DFT results

When TaSbBr (P3m1) (keeping the TaSbI lattice) is calculated with PBE+D3(BJ), the density of states within about 0.2 eV of the Fermi level is 0.812 states/eV per atom and the mean Fermi velocity is 3.313 10⁵ m/s. We ran MACE-MPA-0 (machine-learned potential) on Pb<sub>2</sub>TiNbO<sub>6</sub> (P4/mmm) ((001) biaxial strain, ε = -1.5%) and found that its volume is 13.1 Å³/atom. We ran PBE on wurtzite gallium monophosphide (under uniaxial strain of -0.5% in the [11-20] direction) and found that its energy relative to the unstrained cell is 0.210 meV/atom and its uniaxial stress, positive in tension is -0.658 GPa. We ran PBEsol on strontium titanium trioxide (P4mm) and found that its volume is 11.8 Å³/atom. Measurements on SrTiO3 (Pm-3m) find a volume of 11.85 Å³/atom (diffraction). We ran PBEsol on Sc<sub>2</sub>V<sub>2</sub>PtCu (P4/mmm) (at p = 12 GPa) and found that its lattice constant a is 2.984 Å, its lattice constant c is 9.928 Å, its density is 8.459 g/cm³, its mean distance to the nearest neighbour is 2.646 Å, its shortest distance from Cu to its first shell of neighbours is 2.699 Å and its longest distance from Cu to its first shell of neighbours is 2.984 Å. We ran SevenNet-0 (machine-learned potential) on delta-tungsten monocarbide (strained +3.6% in shear between [1-100] and [11-20]) and found that its lowest optical phonon at the zone centre (negative if imaginary) is 399.6 cm⁻¹. We ran PBEsol on Fe<sub>2</sub>InP (P2<sub>1</sub>) ((100) biaxial strain, ε = -2.4%) and found that its computed band gap is 0.00 eV. When Ba<sub>2</sub>BiTaO<sub>6</sub> (P4/mmm) (at p = 4 GPa) is calculated with LDA, the volume is 14.9 Å³/atom. We ran LDA on RuPtNi<sub>4</sub>Si<sub>6</sub> (I-42m) and found that its energy of formation is -0.36 eV/atom. When a 2D sheet of HfTiMoS<sub>6</sub> is calculated with HSE06, the computed band gap is 0.00 eV. When orthorhombic Cu3PrBa2O7 is calculated with PBEsol, the density of states within about 0.4 eV of the Fermi level is 0.730 states/eV per atom, the spin polarisation near the Fermi level is 59.08 % and the largest spin moment on one atom is 1.251 μB. Experiment gives it an ordered moment of 0.79 μB (for Pr, neutron diffraction). We ran PBE+D3(BJ) on Ta<sub>2</sub>PdS<sub>6</sub> (C2/m) and found that its volume is 18.7 Å³/atom. As measured, it has a volume of 19.25 Å³/atom (diffraction). We ran LDA on CdIn<sub>2</sub>SnSb<sub>4</sub> (Cm) ((001) biaxial strain, ε = +1.5%) (remark: doubtful) and found that its density of states within about 0.2 eV of the Fermi level is 0.061 states/eV per atom. When cubic perovskite caesium calcium fluoride is calculated with LDA, the volume is 17.4 Å³/atom. We ran PW91 on Ru<sub>6</sub>Ge<sub>2</sub>Si (P-6) ((0001) biaxial strain, ε = +1%) and found that its density of states within about 0.2 eV of the Fermi level is 0.853 states/eV per atom, its energy relative to the unstrained cell is 3.053 meV/atom and its mean in-plane stress, positive in tension is 3.451 GPa. We ran PET-OMat-S (machine-learned potential) on 33R-SiC (R3m) (+3% uniaxial strain along [11-20]) and found that its energy relative to the unstrained cell is 12.60 meV/atom and its uniaxial stress, positive in tension is 12.48 GPa. When InGaNAs (P3m1) (under uniaxial strain of +3.6% in the [1-100] direction) is calculated with PBEsol, the mean transverse strain is -1.167 %. We ran HSE06@PBE on BaMgTe2O7 (Ama2) (+1.5% uniaxial strain along [100]) and found that its computed band gap is 3.75 eV. When CoAg<sub>2</sub>Cu (Ama2) (under uniaxial strain of -1% in the [010] direction) is calculated with PBEsol, the net moment is 0.35 μB/atom. When CsNC (Amm2) is calculated with PBEsol, the mean electron mass is 0.69 m_e. We ran PET-MAD-S 1.6 (machine-learned potential) on TiTa<sub>2</sub>NbC<sub>4</sub> (C2/m) (under uniaxial strain of +2% in the [100] direction) and found that its energy relative to the unstrained cell is 4.428 meV/atom and its uniaxial stress, positive in tension is 6.573 GPa. When CaTiO<sub>2</sub>S (P3m1) is calculated with MACE-MPA-0 (machine-learned potential), the elastic constant C44 is 74.62 GPa, the Poisson's ratio (Hill average) is 0.341, the longitudinal speed of sound in a polycrystal is 6.707 km/s, the transverse speed of sound in a polycrystal is 3.294 km/s and the elastic Debye temperature is 455.1 K. We ran PBEsol on Co<sub>2</sub>RhNi (Cmmm) and found that its density of states within about 0.2 eV of the Fermi level is 1.242 states/eV per atom, its mean Fermi velocity is 3.096 10⁵ m/s, its spin polarisation near the Fermi level is -46.31 %, its largest spin moment on one atom is 1.625 μB, its Drude plasma energy (mean over directions) is 6.477 eV and its resistivity times mean free path, ρλ (mean over directions) is 5.157 10⁻¹⁶ Ω m². We ran PBEsol on Al<sub>2</sub>GeSiO<sub>7</sub> (Cm) and found that its volume is 10.5 Å³/atom. When rhombohedral KNbO3 (R3m) is calculated with LDA, the volume is 12.8 Å³/atom. Measurements on KNbO3 (P4mm) find a volume of 12.98 Å³/atom (diffraction). When Fe3Co3Ni4 (P4mm) (+1% uniaxial strain along [001]) is calculated with PBE, the volume is 11.2 Å³/atom. When MoVS<sub>4</sub> (P-6m2) ((0001) biaxial strain, ε = +0.5%) is calculated with rev-vdW-DF2, the volume is 17.6 Å³/atom. When AlInGa2O6 (P-3m1) (-1.5% biaxial strain in the (10-10) plane) is calculated with PBE, the computed band gap is 2.13 eV. When tin ditelluride (I-42d) is calculated with r2SCAN, the computed band gap is 0.26 eV. We ran HSE06 on dilithium oxide (Pn-3m) and found that its computed smallest direct gap is 4.731 eV. When Ta<sub>3</sub>Hf<sub>2</sub>C<sub>5</sub> (I4/mmm) is calculated with PBEsol, the energy of formation is -0.82 eV/atom. We ran LDA on Ba<sub>2</sub>H<sub>3</sub>NO<sub>6</sub> (P-62m) and found that its mean electron mass is 3.42 m_e.